DFT results

Ti₆N₆TeS₂ (space group P3̄1m, no. 162); AM05; formation enthalpy: -1.5 eV/atom
Ni₂Ru₂MoTaSi₆ (space group Cm, no. 8), +1% uniaxial strain along [001]; r2SCAN meta-GGA; density of states within about 0.4 eV of the Fermi energy: 0.376 states/eV per atom; energy difference ΔE with respect to the unstrained lattice: 0.530 meV atom⁻¹; uniaxial stress (tension positive): 1.116 GPa
GaAgMgBa (space group R3m, no. 160), +3.6% uniaxial strain along [0001]; HSE06 hybrid DFT; calculated bandgap: 0.0 eV
CsB₃S₅ (space group P1, no. 1), -1.5% uniaxial strain along [100]; r2SCAN meta-GGA; conduction-band effective mass: 1.08 m_e
PtSnS₃Te (space group P3m1, no. 156), -1.6% uniaxial strain along [11-20]; TPSS; density of states within about 0.2 eV of the Fermi energy: 0.265 states/eV per atom
Hg2Zn4SeTe5 (space group P3m1); DFT (PBEsol); C44: 17.40 GPa; Poisson's ratio from the Hill-averaged bulk and shear moduli: 0.323; longitudinal sound velocity vl (polycrystalline): 3.352 km s⁻¹; transverse acoustic velocity vT in polycrystalline form: 1.715 km s⁻¹; θD from elastic constants: 185.9 K
Pt₂TiS₆ (space group R3̄, no. 148), at 6 GPa; HSE06+D3; (V − V0)/V0: -13.18 %
ordered W₀.₅Mo₀.₅S₂ (space group P6̄m2, no. 187), P-6m2 order with 50% unlike pairs; optB88-vdW; calculated bandgap: 1.0 eV; vs measured: W0.5Mo0.5S2 (alloy, P63/mmc): band gap = 1.4 eV (photoluminescence at ambient conditions)
InB₆N₄P₃ (space group Imm2, no. 44); PET-OMat-S (machine-learned potential); V/N: 10 Å³/atom
Au₉MnTa₂ (space group P4/mmm, no. 123); HSE06 hybrid DFT (remark: doubtful); V/N: 18 Å³/atom
TiMg₈Si₃O₁₆ (space group Pm, no. 6); B3PW91; calculated bandgap: 6.7 eV
AgC₂N₃ (space group Pnma, no. 62), +3% biaxial strain in the (001) plane, other dimensions held; SevenNet-l3i5 (machine-learned potential) (remark: doubtful: it relaxed to a cell whose proportions differ from the given one's by over 8%); energy difference ΔE with respect to the unstrained lattice: 1.930 meV atom⁻¹; direction-averaged in-plane stress σip (positive for tension): 0.575 GPa
Al₃MnY₃SiGe (space group P6̄, no. 174), no spin; r2SCAN meta-GGA; density of states within about 0.4 eV of the Fermi energy: 0.736 states/eV per atom
AlPtMnTi (space group F4̄3m, no. 216); TASK; directionally averaged hole effective mass (harmonic mean): 0.460 m_e
Co₂Ru₄NbW (space group Pmm2, no. 25); r2SCAN meta-GGA; density of states within about 0.2 eV of the Fermi energy: 0.880 states/eV per atom
MoCa₂O₅ (space group C2, no. 5); SevenNet-0 (machine-learned potential) (remark: without LO-TO splitting); top zone-centre optical mode: 766 cm-1
ordered ZrTe₀.₅Se₀.₅ (space group P6̄m2, no. 187); r2SCAN meta-GGA; lattice parameter a: 3.640 Å; c lattice constant: 7.667 Å; density: 7.343 g/cm3; average distance from each atom to its closest neighbor: 2.806 Å
ZrKCl₃ (space group P6₃/mmc, no. 194); PET-OMat-S (machine-learned potential); V/N: 28 Å³/atom
NiScO₃ (space group Pnma, no. 62), spins alternating (010) planes; r2SCAN meta-GGA; net spin moment: 0.0 μB per atom
YTaO4 (space group Cmc21); r2SCAN meta-GGA; bulk modulus B0: 120 GPa
Cu₂AuS₂ (space group I4/mmm, no. 139); SOGGA; density of states within about 0.2 eV of the Fermi energy: 0.195 states/eV per atom
cubic antiperovskite Ca3GeO (space group Pm-3m); HSE06 hybrid DFT; V/N: 21 Å³/atom; vs measured: volume = 21.14 Å³/atom (diffraction)
Cd2Al2S4Se (space group P-3m1); vdW-DF-cx; formation enthalpy: -0.9 eV/atom
CrRu2ZnCd (space group Pmmn); r2SCAN meta-GGA; density of states within about 0.4 eV of the Fermi energy: 0.738 states/eV per atom